First-principles data

r2SCAN meta-GGA run on Hf2TiGeC4 (space group No. 156) finished: mass per unit volume = 7.646 g/cc, average nearest-neighbor distance = 2.061 Å, lattice parameter a = 3.456 Å, unit-cell parameter c = 11.03 Å, ⟨d⟩ from the Ge site to its 4 NNs = 2.078 Å
HSE06 hybrid DFT run on HfAuZn2 (space group No. 216) finished: atomic volume = 16.9 A^3/atom
r2SCAN meta-GGA run on SrZrAu2Zn2 (space group No. 164) (remark: doubtful) finished: Drude plasma energy ħω_p along the c axis = 2.276 eV, bulk resistivity × MFP, c direction = 40.93 10⁻¹⁶ Ω m²
HSE06 hybrid DFT run on InGa5B2As8 (space group No. 160) finished: atomic volume = 21.2 A^3/atom
DFT (PBEsol) run on Ba2LaSbO6 (space group R-3) finished: theoretical minimum vertical band gap = 4.118 eV
DFT (PBEsol) run on Te3SeO8 (space group Pm) (remark: doubtful: it includes the strain energy of another functional's geometry) finished: alloy formation enthalpy from the Pmc21 parent compounds SeO2 and TeO2 = 0.438 meV/atom
HSE06 hybrid DFT run on CaAg2 (space group No. 74), -1.5% equibiaxial strain in (010) finished: atomic volume = 23.5 A^3/atom [experiment: unstrained CaAg2 (Imma): volume = 23.05 Å³/atom (diffraction)]
PET-OMat-S (machine-learned potential) run on SrSe3 (space group No. 113) (remark: without LO-TO splitting) finished: highest optical phonon frequency at Γ = 242 cm⁻¹
DFT (PBEsol) run on TaWMo4 (space group No. 12) finished: density of states within about 0.4 eV of the Fermi energy = 0.501 states/eV per atom, highest Gamma-point phonon wavenumber of the calculated cell = 278.1 cm⁻¹
r2SCAN meta-GGA run on antifluorite Mg2C (remark: without LO-TO splitting) finished: highest optical phonon frequency at Γ = 415 cm⁻¹
SevenNet-l3i5 (machine-learned potential) run on In3Al2AsSb4 (space group No. 160), under an applied pressure of 4.5 GPa finished: atomic volume = 30.0 A^3/atom
HSE06 hybrid DFT run on MgCd3STe3 (space group No. 6) finished: theoretical bandgap = 1.33 eV
PET-OMat-S (machine-learned potential) run on Cs2PbZn2Se3S (space group Cm) (remark: without LO-TO splitting) finished: highest optical phonon frequency at Γ = 232 cm⁻¹
DFT-LDA run on HfTi2GeO8 (space group Cmmm) finished: atomic volume = 10.4 A^3/atom
DFT-LDA run on BSF (space group P21/m) (remark: without LO-TO splitting) finished: highest optical phonon frequency at Γ = 1265 cm⁻¹
DFT (PBEsol) run on Sb4BNAs4 (space group No. 82) finished: theoretical bandgap = 0.00 eV
HSE06 hybrid DFT run on Mg2LaNbO6 (space group No. 87) finished: atomic volume = 13.7 A^3/atom
r2SCAN meta-GGA run on PbGe3Si (space group No. 44), +1.5% [010] uniaxial strain finished: lattice parameter a = 4.124 Å, unit cell dimension b = 4.200 Å, unit-cell parameter c = 29.61 Å, mass per unit volume = 5.871 g/cc, average nearest-neighbor distance = 2.513 Å, shortest Ge–neighbor distance in the first coordination shell = 2.466 Å
DFT-LDA run on CoNiAl2 (space group P4/mmm) finished: density of states within about 0.2 eV of the Fermi energy = 0.731 states/eV per atom, average vF = 3.499 10⁵ m/s, spin polarisation near the Fermi level = -1.93 %, maximum site-projected spin moment = 0.099 μB
r2SCAN meta-GGA run on Na2SnCl4F2 (space group No. 12) finished: formation enthalpy = -1.99 eV/atom
PET-OMat-S (machine-learned potential) run on RhNiSi4 (space group No. 166) finished: c44 = 34.22 GPa, ν (Hill average) = 0.410, longitudinal wave speed cL in a polycrystal = 6.016 km s⁻¹, transverse sound velocity vt of the polycrystalline aggregate = 2.354 km s⁻¹, θD from the mean sound velocity = 327.2 K
vdW-DF-cx run on CoNiCuAl2 (space group P3m1) finished: atomic volume = 13.0 A^3/atom
r2SCAN meta-GGA run on Ni2AgCuIn2 (space group No. 156) finished: formation enthalpy = 0.04 eV/atom
DFT (PBEsol) run on K2Ag2ZrS4 (space group No. 21) finished: electron band mass = 0.39 m₀
HSE06 hybrid DFT run on VH4O2BrCl (space group No. 8) (remark: not the ground state) finished: hole effective mass (harmonic mean over directions) = 3.078 m₀, highest Gamma-point phonon wavenumber of the calculated cell = 3717 cm⁻¹, maximum site-projected spin moment = 2.433 μB
HSE06 hybrid DFT run on PdPbF6 (space group R-3), +2% biaxial strain in the (0001) plane, other dimensions held (remark: doubtful: it relaxed to a cell whose proportions differ from the given one's by over 8%) finished: theoretical minimum vertical band gap = 3.549 eV, E(ε) − E(0) = 0.419 meV/atom, average of the two in-plane principal stresses (tension taken as positive) = 0.214 GPa
TASK run on Be2Ge2P3Sb (space group C2) finished: electron band mass = 0.39 m₀
HSE06 hybrid DFT run on BaAu2Si2 (space group Fmmm) finished: density of states within about 0.4 eV of the Fermi energy = 0.310 states/eV per atom, highest Gamma-point phonon wavenumber of the calculated cell = 314.8 cm⁻¹
DFT (PBEsol) run on wurtzite MgTe (space group No. 186), -3% axial strain along [11-20] at fixed cross-section finished: E(ε) − E(0) = 5.044 meV/atom, longitudinal stress in uniaxial tension (+) or compression (−) = -1.641 GPa
HSE06 hybrid DFT run on CsRbBi2S4 (space group C2), +2.4% shear strain between [100] and [010] finished: theoretical bandgap = 2.63 eV
SCAN run on B2 RhAl (space group Pm-3m) finished: atomic volume = 13.1 A^3/atom
r2SCAN meta-GGA run on HgSn4SeTe4 (space group No. 107) finished: density of states within about 0.2 eV of the Fermi energy = 0.269 states/eV per atom